trigonal Mg2SrP2 (P-3m1) by ensemble Monte Carlo (on r²SCAN's valleys corrected by HSE06) (remark: still rising where the simulation ends) → electron peak velocity v_peak 1.409 10⁷ cm/s
rhombohedral SrNb2O11P2 (R-3c) by HSE06 → calculated bandgap 3.95 eV
orthorhombic ZrCuNaSe3 (Pnma) by r2SCAN → shear modulus G 18 GPa, E 46 GPa
orthorhombic Hg4Na3Rb (Pmma) by the Boltzmann equation for a metal (r²SCAN, scaled by Ziman's formula, with PBEsol's spin-orbit correction) → ρ_ph(77 K) from Ziman's formula (r2SCAN, with any SOC correction) 12.36 micro-ohm cm
calcium-ferrite-type CaGa2O4 by r2SCAN → mean atomic volume 10.3 Å3/atom [experimental value: CaGa2O4 (P21/c): volume = 13.29 Å³/atom (diffraction)]
tetragonal BiZnBaAs (I4/mmm), (101) facet by r²SCAN+rVV10 (remark: perhaps lowered by a distortion) → surface energy σ 0.61 J/m2
BaCdOTe (P63mc) by a model fitted to full electron-phonon transport (PBEsol, on bands fitted to HSE06's, with spin-orbit coupling) → p-type PF_max (averaged over directions, model fitted to full electron-phonon matrix elements) 3.9 μW/(cm K²), optimized power factor S²σ for electron doping (directional mean, model calibrated on full matrix elements) 2.9 μW/(cm K²)
Sc5CS4 (I4/m) by r2SCAN → D_calc 3.60 g/cm³, formation energy with respect to competing phases 23 meV atom⁻¹, cohesive energy 5.86 eV/atom, total DOS at the Fermi energy 0.44 per eV per atom
orthorhombic Y3CTe (Cmcm), (041) facet by r2SCAN → surface energy σ 0.86 J/m2
orthorhombic Al3Pd5 (Pbam), (100) facet by r2SCAN → surface energy σ 1.68 J/m2
Th3Co2Sn7 (Cmmm) by r2SCAN → shear modulus G 46 GPa, E 119 GPa
Hf3Si2 (P4/mbm) by r²SCAN+rVV10 → net magnetization 0.00 μ_B/atom
orthorhombic Pt3ZnO6 (Cmmm) by r2SCAN → mean atomic volume 11.2 Å3/atom
trigonal Ti7MgLa10O30 (P3) by G0W0@r²SCAN → G0W0 Fermi surface complexity factor for electrons 0.9, assured electron complexity factor (G0W0) 0.9, assured DOS mass m_d* for electrons from G₀W₀ 3.16 mₑ
tetragonal ditungsten nitride (W2N) (I4_1/amd) by HSE06 → calculated bandgap 0.00 eV
NaIrIn5 (P4/mmm), (101) surface by r2SCAN → surface energy σ 0.61 J/m2
rhombohedral SnRaO3 (R-3m) by r2SCAN → calculated bandgap 2.73 eV
tetragonal InCu3Te4 (P-4m2) by r²SCAN+rVV10 (remark: without scattering by electrons; metallic, and in good metals electrons carry most of the heat; the lattice part leaves out scattering by electrons, so may be too high) → κ_L along a at 300 K (BTE, r2SCAN) 6.77 W/(m·K), lattice thermal cond. κ_latt ∥ b (T = 300 K, r2SCAN, Boltzmann eq.) 6.77 W/(m·K), c-axis lattice thermal conductivity at 300 K from the Boltzmann transport equation with r2SCAN 4.50 W/(m·K), r2SCAN-BTE orientationally averaged lattice thermal conductivity at 300 K in the isotopically pure limit 6.10 W/(m·K), lattice thermal conductivity along the most conductive direction at 300 K (BTE, r2SCAN) 6.77 W/(m·K)
chalcopyrite Ga2AsP, (001) facet by r²SCAN+rVV10 → surface energy σ 1.25 J/m2
SmCuSb2 (P4/nmm) by PBEsol → mean atomic volume 22.5 Å3/atom
pseudowollastonite-type strontium metagermanate (C2/c) by AMSET without the carriers' screening of phonons (r²SCAN's bands fitted to HSE06's, with spin-orbit coupling) → ratio of POP to total scattering rate for electrons in the pristine crystal at T = 900 K 100 %, AMSET n-type PF_best/PF_worst at 900 K and the optimal doping for the best axis 1.1, maximum n-type power factor along the best axis at 900 K (AMSET) 1.9 μW/(cm K²), electrical conductivity at an electron concentration of 10¹⁹ cm⁻³ and 900 K (AMSET) 8 S/cm, AMSET-calculated mobility at 900 K for an electron concentration of 10¹⁹ cm⁻³ 5 cm²/Vs
ScZr2In (I4/mmm), (116) surface by PBEsol → surface energy σ 1.72 J/m2
monoclinic Mg3TeSe2 (Cc) by an optimally tuned hybrid with spin-orbit coupling → calculated bandgap 4.10 eV
monoclinic Sc3LiS4 (C2/m), spin-orbit: if heavy by r²SCAN with the coupling to phonons → Sommerfeld coefficient γ (r2SCAN, SOC-corrected where applicable) 8.99 mJ/(mol K²)